{"compound": "BaMg₂H₆", "space_group": "P4/mmm", "method": "hybrid DFT (HSE06)", "remark": "without LO-TO splitting", "highest optical phonon frequency at Γ [cm⁻¹]": 1791}
{"compound": "C54 TiGe₂", "system": "(001)-plane biaxial strain: -1%", "method": "HSE03", "remark": "without LO-TO splitting", "highest optical phonon frequency at Γ [cm⁻¹]": 319}
{"compound": "In3AlP2As2", "space_group": "Cmm2", "method": "DFT (PBEsol)", "remark": "without LO-TO splitting", "highest optical phonon frequency at Γ [cm⁻¹]": 385}
{"compound": "delafossite YCuO₂", "space_group": "R3̄m", "system": "uniaxial strain ∥ [112̄0]: -2%", "method": "DFT (PBEsol)", "remark": "without LO-TO splitting", "highest optical phonon frequency at Γ [cm⁻¹]": 677}
{"compound": "Au₂CaSiSe₂Te₂", "space_group": "C2", "method": "PET-OMAD-S+D3(BJ) (machine-learned potential)", "remark": "without LO-TO splitting", "highest optical phonon frequency at Γ [cm⁻¹]": 410}
{"compound": "HfPt₂", "space_group": "I4/mmm", "method": "PET-MAD-S 1.6 (machine-learned potential)", "remark": "without LO-TO splitting", "highest optical phonon frequency at Γ [cm⁻¹]": 153}
{"compound": "Nb₃MoRu₂", "space_group": "Cmmm", "system": "(001)-plane biaxial strain: -1.5%", "method": "DFT (r2SCAN)", "remark": "without LO-TO splitting", "highest optical phonon frequency at Γ [cm⁻¹]": 267}
{"compound": "SrCd4Se2S3", "space_group": "Immm", "method": "DFT (r2SCAN)", "remark": "without LO-TO splitting", "highest optical phonon frequency at Γ [cm⁻¹]": 297}
{"compound": "C₆N₆O₃", "space_group": "P6₃/m", "method": "r²SCAN+D3(BJ)", "remark": "without LO-TO splitting", "highest optical phonon frequency at Γ [cm⁻¹]": 2265}
{"compound": "NbVS5", "space_group": "Pnma", "method": "DFT (r2SCAN)", "remark": "without LO-TO splitting", "highest optical phonon frequency at Γ [cm⁻¹]": 534}
{"compound": "Nb3Cr", "space_group": "P4/mmm", "method": "hybrid DFT (HSE06)", "remark": "without LO-TO splitting", "highest optical phonon frequency at Γ [cm⁻¹]": 290}
{"compound": "MgGaAlSeSTe₂", "space_group": "P1", "method": "DFT (r2SCAN)", "remark": "without LO-TO splitting", "highest optical phonon frequency at Γ [cm⁻¹]": 404}
{"compound": "Ga₃AlPAs₃", "space_group": "P3m1", "system": "+2% biaxial strain in (0001), no Poisson relaxation", "method": "DFT (r2SCAN)", "remark": "without LO-TO splitting", "highest optical phonon frequency at Γ [cm⁻¹]": 371}
{"compound": "CaMoN₂", "space_group": "P6₃/mmc", "method": "DFT (PBEsol)", "remark": "without LO-TO splitting", "highest optical phonon frequency at Γ [cm⁻¹]": 765}
{"compound": "La2PdZnAs2O2", "space_group": "P-4m2", "system": "-0.8% uniaxial strain along [100]", "method": "DFT (r2SCAN)", "remark": "without LO-TO splitting", "highest optical phonon frequency at Γ [cm⁻¹]": 425}
{"compound": "MgIr₂", "space_group": "Fd3̄m", "method": "MACE-MPA-0 (machine-learned potential)", "remark": "without LO-TO splitting", "highest optical phonon frequency at Γ [cm⁻¹]": 236}
{"compound": "TaS₂", "space_group": "R3̄m", "method": "HSE06+D3(BJ)", "remark": "without LO-TO splitting", "highest optical phonon frequency at Γ [cm⁻¹]": 404, "observed": "TaS2 (2H, P63/mmc): highest zone-centre phonon 400 cm⁻¹ (Raman spectroscopy)"}
{"compound": "InGaNSb", "space_group": "R3m", "method": "DFT (r2SCAN)", "remark": "doubtful: this method may have relaxed the cell to another structure than the given one; without LO-TO splitting", "highest optical phonon frequency at Γ [cm⁻¹]": 672}
{"compound": "Cs₂AgTaSe₄", "space_group": "Fddd", "system": "ε = +2% along [010], all other strain components zero", "method": "DFT (PBEsol)", "remark": "without LO-TO splitting", "highest optical phonon frequency at Γ [cm⁻¹]": 278}
{"compound": "ZrS2", "space_group": "R-3m", "system": "+1% biaxial strain in the (0001) plane", "method": "PET-OMAD-S+D3(BJ) (machine-learned potential)", "remark": "without LO-TO splitting", "highest optical phonon frequency at Γ [cm⁻¹]": 347, "observed": "unstrained ZrS2 (P-3m1): highest zone-centre phonon 335 cm⁻¹ (Raman at room temperature)"}
{"compound": "Ir5Co3", "space_group": "P4/mmm", "method": "DFT (r2SCAN)", "remark": "without LO-TO splitting", "highest optical phonon frequency at Γ [cm⁻¹]": 260}
{"compound": "Mg₃N₂", "space_group": "P6₃/mmc", "system": "(0001)-plane biaxial strain: -2.25%", "method": "DFT (LDA)", "remark": "without LO-TO splitting", "highest optical phonon frequency at Γ [cm⁻¹]": 727}
{"compound": "MgTaCu₂", "space_group": "P4/mmm", "method": "MACE-MPA-0 (machine-learned potential)", "remark": "without LO-TO splitting", "highest optical phonon frequency at Γ [cm⁻¹]": 232}
{"compound": "GeTe₃", "space_group": "P4/mmm", "method": "DFT (PBEsol)", "remark": "without LO-TO splitting", "highest optical phonon frequency at Γ [cm⁻¹]": 162}
{"compound": "Rb₂PdF₅", "space_group": "P4/mmm", "system": "(100)-plane biaxial strain: +2.4%", "method": "DFT (PBEsol)", "remark": "without LO-TO splitting", "highest optical phonon frequency at Γ [cm⁻¹]": 539}
{"compound": "InS", "space_group": "Pnnm", "system": "+1% biaxial strain in the (001) plane", "method": "DFT (r2SCAN)", "remark": "without LO-TO splitting", "highest optical phonon frequency at Γ [cm⁻¹]": 334, "observed": "unstrained InS (Pnnm): highest zone-centre phonon 317.6 cm⁻¹ (single crystal, 300 K, Raman scattering)"}
{"compound": "B₅N₂As₃", "space_group": "R3m", "method": "SevenNet-0 (machine-learned potential)", "remark": "doubtful: it relaxed to a cell whose proportions differ from the given one's by over 8%; without LO-TO splitting", "highest optical phonon frequency at Γ [cm⁻¹]": 1076}
{"compound": "L12 Pd3Sn", "space_group": "Pm-3m", "system": "+1.5% biaxial strain in the (111) plane", "method": "DFT (LDA)", "remark": "without LO-TO splitting", "highest optical phonon frequency at Γ [cm⁻¹]": 210}
{"compound": "CoAgSn₄", "space_group": "P4/mmm", "method": "DFT (r2SCAN)", "remark": "without LO-TO splitting", "highest optical phonon frequency at Γ [cm⁻¹]": 171}
{"compound": "Co₈N", "space_group": "Fm3̄m", "method": "SevenNet-0 (machine-learned potential)", "remark": "without LO-TO splitting", "highest optical phonon frequency at Γ [cm⁻¹]": 465}
{"compound": "HgZn₄SeTe₄", "space_group": "R3m", "method": "PET-OMAD-S+D3(BJ) (machine-learned potential)", "remark": "without LO-TO splitting", "highest optical phonon frequency at Γ [cm⁻¹]": 227}
{"compound": "Ba₂PdCu", "space_group": "R3m", "method": "HISS", "remark": "without LO-TO splitting", "highest optical phonon frequency at Γ [cm⁻¹]": 144}